Simulation summary

According to r2SCAN+U, TlFeOF2 (Imma) has a net moment of 0.00 μB/atom.

At the r²SCAN level, Co1 Na2 O3 (Ama2, orthorhombic) shows a largest atomic moment of 2.80 μB, a magnetisation of 0.00 T and a lead of parallel spins over the best other order of -283 meV per magnetic atom.

According to r2SCAN+U+rVV10, LiMnBr3 (R3c) has a density of 4.17 g/cm³ and an energy above competing phases of 28 meV/atom.

According to r²SCAN, KEu2BiO (P4/mmm) has a bulk modulus of 45 GPa.

At the r²SCAN level, Li1 Sb1 Yb1 (P6̄2m, hexagonal) shows a bulk modulus of 41 GPa.

According to GW (G₀W₀@r2SCAN), I10 Pt1 Y6 (P1̄, triclinic) (start: r²SCAN) has a calculated band gap of 1.34 eV.

In experiments on Ca1 O4 V2 (Pnma), the volume is 10.54 Å³/atom (diffraction). According to r²SCAN, Ca1 O4 V2 (I4₁/a, tetragonal) has a volume of 11.4 Å³/atom.

According to HSE, Bi1 F6 Lu1 (P6̄m2, hexagonal) has a net moment of 0.00 μB/atom.

At the r²SCAN level, Al1 Mn4 (P4₁2₁2, tetragonal) shows a largest atomic moment of 3.62 μB, a magnetisation of 0.00 T, a size of the spin polarisation at Fermi level of 0.0 % and a lead of parallel spins over the best other order of -227 meV per magnetic atom.

According to r²SCAN, B1 Sc3 Sn1 (Pm3̄m, cubic) has a net moment of 0.00 μB/atom.

According to r²SCAN, Al4 Cu3 La1 O12 (Im3̄, cubic) has a net moment of 0.00 μB/atom.

At the vdW-DF3-opt2 level, Ba1 F4 Ra1 (R3̄m, rhombohedral) shows a volume of 20.6 Å³/atom.

According to GGA-PBE, C8 Ge2 U9 (I4/mmm, tetragonal) has a net moment of 0.32 μB/atom.

According to r²SCAN, B2 Ti1 W1 (Pmc2₁, orthorhombic) has a shear modulus of 238 GPa and a Young's modulus of 561 GPa.

At the r2SCAN+rVV10 level, Mn3CrS4 (I222) shows a largest atomic moment of 4.13 μB, a magnetisation of 0.00 T and a lead of parallel spins over the best other order of -194 meV per magnetic atom.

At the r²SCAN level, As2 Fe4 Zr1 (P4₂/mnm, tetragonal) shows a net moment of 1.41 μB/atom.

At the PBEsol, Reuss's bound at 300 K level, E-phase TiNiSi shows a Reuss bulk modulus at 300 K by PBEsol of 179.9 GPa.

At the r2SCAN+U+rVV10 level, Rb2CuMnCl6 (R-3m) shows a volume of 23.7 Å³/atom.

At the the RPA on formation and cohesion (on PBEsol's orbitals) level, tetragonal CsPb₂Br₅ shows a formation energy by the RPA of -1.32 eV per atom and a cohesive energy by the RPA of 2.74 eV per atom.

At the r²SCAN level, Sr5CuF12 (C2/m) shows a density of 4.30 g/cm³, an energy above competing phases of 12 meV/atom and a cohesive energy of 5.13 eV/atom.

At the GGA-PBE level, calcite-type titanium(III) borate shows a shear modulus of 69.1 GPa and a Young's modulus of 183 GPa.

At the GGA-PBE level, F6 Pb2 Sn1 (C2/m, monoclinic) shows a volume of 19.0 Å³/atom.

At the r²SCAN level, SmPd2Sb2 (P4/nmm) shows a volume of 22.3 Å³/atom.

At the r²SCAN level, Li2 Mo3 Na5 O10 (C2/m, monoclinic) shows a density of 4.60 g/cm³ and a cohesive energy of 4.73 eV/atom.